Calculated properties

Pt₃Ag (Pm-3m), on the lattice of Pt3Zn; PBE+rVV10L; mean Fermi velocity: 4.418 10⁵ m/s
TiCo (Pm-3m), -3% biaxial strain in the (001) plane; LDA (remark: not the ground state; doubtful); energy relative to the unstrained cell: 8.572 meV/atom
B2 IrAl (Pm-3m), at 8 GPa; GGA-PBE; lattice constant a: 2.984 Å; density: 13.70 g/cm³; mean distance to the nearest neighbour: 2.584 Å; shortest distance from Ir to its first shell of neighbours: 2.584 Å; longest distance from Ir to its first shell of neighbours: 2.584 Å; change in volume: -3.165 % [experimental value: IrAl (Pm-3m) at ambient pressure: a = 2.988 Å (polycrystal, X-ray diffraction); IrAl (Pm-3m) at ambient pressure: density 13.709 g/cm³ (X-ray)]
MoFeNi2P2 (Amm2), -2% biaxial strain in the (001) plane; GGA-PBEsol; magnetic moment: 0.27 μB/atom
Cs3Bi2Br9 (P-3m1), +4.5% uniaxial strain along [1-100]; PBE+D4; hole mass (harmonic mean over directions): 1.067 m_e
Ba₂LaNbO₆ (C2/m); GGA-PBEsol (remark: doubtful); hole mass (harmonic mean over directions): 3.341 m_e
Si; GGA-PBEsol; Poisson's ratio (Hill average): 0.225; Vickers hardness (empirical estimate): 9.328 GPa; longitudinal speed of sound in a polycrystal: 8.695 km/s; transverse speed of sound in a polycrystal: 5.181 km/s; elastic Debye temperature: 626.3 K [experimental value: Poisson's ratio 0.23 (substrate, approximate), microindentation hardness 1150 kgf/mm², longitudinal speed of sound 8430 m/s, transverse speed of sound 5.33 km/s, Debye temperature 625 K (diamond, mean value)]
PtNi3Al4 (R3); GGA-PBEsol; lattice constant a: 6.584 Å; lattice constant c: 8.104 Å; density: 7.845 g/cm³; mean distance to the nearest neighbour: 2.423 Å; shortest distance from Pt to its first shell of neighbours: 2.487 Å; longest distance from Pt to its first shell of neighbours: 2.881 Å
simple cubic Sn; r²SCAN; volume: 28.6 Å³/atom [experimental value: Sn (I41/amd): volume 27.05 Å³/atom (diffraction)]
Ba₂YInSe₅ (Cmc2₁), +3% biaxial strain in the (001) plane; PBE0@PBE; calculated band gap: 2.49 eV [experimental value: unstrained Ba2YInSe5 (Cmc21): band gap 2.31 eV (powder, diffuse reflectance)]
ordered Ge₀.₅Sn₀.₂₅Si₀.₂₅O₂ (Pm), +1% biaxial strain in the (001) plane; HSE06@PBE; calculated smallest direct gap: 3.450 eV
fluorite HfO₂; r²SCAN; volume: 10.8 Å³/atom [experimental value: volume 11.15 Å³/atom (diffraction)]